Crystal; Symmetry; System; lab value; Method; Remark; Mean atomic volume [A^3/atom]
Ca2AlGeP; P21/m; -; -; GGA-PBEsol; -; 23.2
Zr3TaV4Ge4; I4mm, No. 107; -; -; r2SCAN+D3(BJ)-ATM; -; 16.2
Ge4SnSSe4; R3m, No. 160; uniaxial [1-100] strain of +2.25%; -; GGA-PBEsol; -; 22.3
K2CdO2; I4/mmm; -; K2CdO2 (Pbcn): volume 19.20 Å³/atom (diffraction); TM; -; 21.0
Ti2MoS4Se2; P-6m2; -; -; rVV10; -; 20.6
Pt4Mg3In5; P-43m, No. 215; -; -; DFT-LDA; -; 20.5
Ag2Ga2TeSe3; C2; -; -; GGA-PBEsol; -; 25.6
ordered In0.25Al0.75N; P3m1, No. 156; uniaxial [0001] strain of +3%; -; GGA-PBEsol; -; 11.8
ZnN6; P21/c; -1.5% uniaxial strain along [010]; -; PET-OMAD-S+D3(BJ) (machine-learned potential); -; 13.3
Rb3CrO3F3; R3, No. 146; -; -; HISS; -; 17.9
Ti3HfCu2; P4/mmm; -; -; r2SCAN meta-GGA; -; 16.1
Ta2Ru2RhCo3; C2/m; -; -; r2SCAN+SOC; -; 13.2
HfRhNiCu; Pmmm, No. 47; +0.8% (001) biaxial strain; -; WC; -; 13.7
Lu3YO; Pm-3m, No. 221; pressurized to 0.5 GPa; -; r2SCAN meta-GGA; -; 22.4
Ti2W3; R-3m, No. 166; -; -; SG4; -; 15.7
PbS; F-43m, No. 216; -; PbS (Fm-3m): volume 25.98 Å³/atom (200 K, diffraction); TPSS; -; 36.7
Sc3Ag2Al; P-3m1; -; -; GGA-PBEsol; -; 19.3
As2OSe2; C2/m, No. 12; -; -; MACE-MPA-0+D3(BJ) (machine-learned potential); -; 21.1
Fr2MoOI5; I4mm, No. 107; -; -; r2SCAN meta-GGA; not the ground state; 44.3
InAlPSb; Pmm2, No. 25; pressurized to 6 GPa; -; r2SCAN+D4; -; 24.9
CaMg2Pt3; P4/mmm, No. 123; -; -; r2SCAN+SOC; -; 16.9
PtCu3; Pm-3m; +1.2% biaxial strain in the (001) plane; -; MEAM (force field); -; 12.8
In6GaP4As3; R3m; -; -; r2SCAN meta-GGA; -; 26.1
Sc2TaC2; C2/c, No. 15; -; -; MACE-MPA-0 (machine-learned potential); -; 14.5
SrIr3Ga2; P6/mmm, No. 191; -; -; r2SCAN meta-GGA; -; 17.7
Ti3VC2P2; P3m1, No. 156; -; -; PET-OMAD-S (machine-learned potential); -; 11.8
CaNi3Zn2; P6/mmm, No. 191; -; -; PET-OMat-S (machine-learned potential); -; 15.0
InCdF2Cl; P4mm; -; -; rVV10; -; 22.7
ZrRhCoAl; F-43m, No. 216; -; -; HSE06 hybrid DFT; not the ground state; 15.1
ZrTiSi; P4/nmm, No. 129; -; -; r2SCAN-L; -; 17.6
CMo2; P-3m1, No. 164; -; -; BEEF-vdW; -; 12.6
Ba3Lu4O9; R3; +1.5% uniaxial strain along [1-100]; unstrained Ba3Lu4O9 (R3): volume 16.24 Å³/atom (diffraction); r2SCAN meta-GGA; -; 16.3